First-principles data

* BeZn3S4 (P-43m): r²SCAN+D3(BJ) low-frequency dielectric constant 8.1
* TiRuPdGa (I4̄m2), keeping the ZrRuPdGa lattice: PBEsol average DOS within approximately ±0.2 eV of the Fermi level 0.356 states/eV per atom, mean Fermi speed 5.254 10⁵ m/s, direction-averaged Drude plasma frequency 4.177 eV, Drude plasma frequency for light polarized in the basal plane 1.497 eV, unscreened plasma frequency along c 6.918 eV, (ρλ)_avg over directions 15.87 10⁻¹⁶ Ω m²
* Cs₂Rb₃LiF₆ (C2): PET-MAD-S 1.6 (machine-learned potential) heat of formation -2.83 eV/atom
* Pb₃O₄ (Pbam), uniaxially strained by +1.5% along [010]: r2SCAN average volume per atom 17.2 A^3/atom; vs experiment: unstrained Pb3O4 (P42/mbc): volume 18.20 Å³/atom (293 K, diffraction)
* La₃AuGa₂ (P4/mmm): PBEsol arithmetic mean of the Voigt and Reuss shear moduli 22.07 GPa, aggregate Young's modulus Y (VRH) 59.19 GPa, stiffness matrix element C11 84.14 GPa, stiffness matrix element C12 54.04 GPa, stiffness matrix element C13 52.94 GPa, stiffness matrix element C33 72.23 GPa
* Pb₄SnSe₂Te₃ (R3m): GFN1-xTB (tight binding) stiffness matrix element C44 113.4 GPa, Poisson's ratio (Hill) 0.281, isotropic aggregate VP 4.296 km/s, polycrystalline shear wave velocity 2.371 km/s, Debye temperature ΘD from the average sound velocity 260.8 K
* Y₃Mg₂In (P4/mmm), keeping the Y₃Ag₂In lattice: r²SCAN+SOC calculated bandgap 0.00 eV
* Ta₂Ir (I4/mmm): r²SCAN+D3(BJ)+SOC average volume per atom 16.6 A^3/atom
* HfRePtSe₆ (P3m1): WC average DOS within approximately ±0.2 eV of the Fermi level 0.377 states/eV per atom, spin polarization near the Fermi level 58.18 %, highest spin moment of any atom 0.743 μ_B
* Pt₆MgAl (Fm3̄m): r²SCAN+D3(BJ)-ATM+SOC average DOS within approximately ±0.2 eV of the Fermi level 0.674 states/eV per atom
* SnSi₅ (P3m1), +3% isotropic strain within the (0001) plane: optB88-vdW average volume per atom 23.9 A^3/atom
* D022 NbPd3 (I4/mmm): PET-MAD-S 1.6 (machine-learned potential) average volume per atom 15.3 A^3/atom; vs experiment: volume 15.01 Å³/atom (diffraction)
* 27R-SiC, uniaxially strained by +1.5% along [11̄00]: PBEsol average volume per atom 10.4 A^3/atom; vs experiment: unstrained SiC (27-layer polytype, R3m): volume 10.34 Å³/atom (diffraction)
* Cr2S3 (R-3c): r2SCAN softest optical mode frequency at q = 0 (negative if unstable) 171.1 cm^-1
* MgAl₂Se₄ (I4̄2m): HSE06 softest optical mode frequency at q = 0 (negative if unstable) 92.60 cm^-1
* Ti₃Mo₃Al₂ (Pmm2): MACE-MPA-0 (machine-learned potential) K0 175 GPa
* Ba₃MgCd₂O₆ (C2): r2SCAN average electron effective mass 0.45 m_0
* Ti₂GaB₆ (R3̄m): HSE06 calculated bandgap 0.00 eV
* Ag₂CdSnSe₃S (Pm): r2SCAN heat of formation -0.36 eV/atom
* TaV₄Mo₃ (P4/mmm): PBEsol (remark: without LO-TO splitting) highest-frequency Γ mode without LO–TO splitting 300 cm^-1
* Ga₄PN₂Sb (Pm): SevenNet-0 (machine-learned potential) (remark: doubtful: it relaxed to a cell whose proportions differ from the given one's by over 8%) arithmetic mean of the Voigt and Reuss shear moduli 12.11 GPa, aggregate Young's modulus Y (VRH) 33.76 GPa, Poisson's ratio (Hill) 0.393, isotropic aggregate VP 3.572 km/s, polycrystalline shear wave velocity 1.498 km/s, Debye temperature ΘD from the average sound velocity 193.7 K
* Zr2InMg (P4/mmm): r2SCAN D_calc 6.004 g/cm³, mean nearest-neighbour (NN) spacing 3.122 Å, cell length a 3.135 Å, c-axis lattice parameter 9.049 Å, average of the 12 shortest interatomic distances from the Mg site 3.190 Å
* In₂GaAlAs₃P (Cm): r²SCAN+D3(BJ) average volume per atom 24.5 A^3/atom
* TiCuAl₆ (Cmmm): PET-OMAD-S (machine-learned potential) arithmetic mean of the Voigt and Reuss shear moduli 19.32 GPa, aggregate Young's modulus Y (VRH) 54.06 GPa, Poisson's ratio (Hill) 0.399, isotropic aggregate VP 5.593 km/s, polycrystalline shear wave velocity 2.296 km/s, Debye temperature ΘD from the average sound velocity 310.5 K